Simulation summary

Calculations on In4ZrSe6 (space group P-3m1, #164) with HSE06 yield a theoretical band gap of 1.0 eV.
Calculations on Tl2GeO3 (space group P-1, #2) with HSEsol yield a theoretical band gap of 2.5 eV.
With r2SCAN, we obtain for KTi5O4Te2 (space group P4/mmm, #123) a theoretical band gap of 0.0 eV.
Calculations on NaAlSiTeSe3 (space group P1, #1) with r2SCAN+rVV10 yield a theoretical band gap of 2.1 eV.
With G0W0 with spin-orbit coupling, we obtain for sodium zirconium oxide (space group C2/c, #15) a theoretical band gap of 7.1 eV.
Calculations on Mg2Si2As3P (space group C2, #5) with G0W0 with spin-orbit coupling yield a theoretical band gap of 2.1 eV.
With G0W0 with spin-orbit coupling, we obtain for W2SiS6 (space group P2) a theoretical band gap of 2.1 eV.
Calculations on ThB2O5 (space group P3121, #152) with HSE06 yield a theoretical band gap of 6.8 eV.
With r2SCAN0, we obtain for Sr15Cu(O2)16 (space group C2/m) a theoretical band gap of 4.7 eV.
Calculations on BNT (space group I4mm, #107) with r2SCAN yield a theoretical band gap of 2.9 eV. As measured, Bi0.5Na0.5TiO3 (rhombohedral perovskite, R3c) has a band gap of 3.3 eV.
Calculations on Si4O5(BO3)2 (space group P1, #1) with HSE06 yield a theoretical band gap of 7.8 eV.
With HSE06, we obtain for Ba16W7ReO39N (space group Cm, #8) a theoretical band gap of 2.9 eV.
Calculations on LiBa2BiSe (space group P63/mmc, #194) with r2SCAN+rVV10 yield a theoretical band gap of 1.0 eV.
With HSE06, we obtain for Bi6MoO9Cl6 (space group P21/m) a theoretical band gap of 1.4 eV.
Calculations on forsterite (Mg2SiO4) (space group Pnma) with HSE06 yield a theoretical band gap of 6.7 eV. As measured, it has a band gap of 8.4 eV (forsterite, single crystal).
Calculations on InGaAs2 (space group Pca21) with HSE06 with spin-orbit coupling yield a theoretical band gap of 0.8 eV. Experiment gives Ga0.5In0.5As (alloy, F-43m) a band gap of 0.75 eV.
Calculations on NiPtTe2 (space group R3m, #160) with r2SCAN+rVV10 yield a theoretical band gap of 0.0 eV.
Calculations on bismuth sesquioxide (space group P21212, #18) with HSE06 yield a theoretical band gap of 3.3 eV. As measured, Bi2O3 (α, monoclinic, P21/c) has a band gap of 2.8 eV.
Calculations on Li2AgNbSi4O12 (space group P21, #4) with r2SCAN yield a theoretical band gap of 4.2 eV.
Calculations on Na2MgGeO4 (space group I-4) with HSE06 yield a theoretical band gap of 5.2 eV.
With r2SCAN0, we obtain for PbZn6Pd7F42 (space group P1) a theoretical band gap of 4.3 eV.
With r2SCAN+rVV10, we obtain for Rb4Ag13 (space group R-3m, #166) a theoretical band gap of 0.0 eV.
With r2SCAN+U, we obtain for PtWO4 (space group P42/m, #84) a theoretical band gap of 1.1 eV.
With an optimally tuned hybrid with spin-orbit coupling, we obtain for tetragonal BaO2 (space group I4/mmm) a theoretical band gap of 5.2 eV.
With HSEsol, we obtain for ZnAl32Sn15Te16 (space group P-4, #81) a theoretical band gap of 0.3 eV.
With HSE06, we obtain for Pb2HfO4 (space group Aea2, #41) a theoretical band gap of 3.2 eV.
Calculations on Cd3ZnTe2Se2 (space group Pmn21, #31) with HSE06 yield a theoretical band gap of 1.5 eV.
Calculations on Be8Se9 (space group Cm, #8) with HSE06 yield a theoretical band gap of 0.8 eV.
With HSE06, we obtain for MoGaAl (space group Cmcm, #63) a theoretical band gap of 0.0 eV.
With HSE06, we obtain for Li7BiSe2 (space group Ibam, #72) a theoretical band gap of 1.9 eV.
Calculations on Ti2Tc2O11 (space group R-3m, #166) with HSE06 yield a theoretical band gap of 3.2 eV.
Calculations on Ba3Si2Se2 (space group P21/m, #11) with r2SCAN yield a theoretical band gap of 1.3 eV.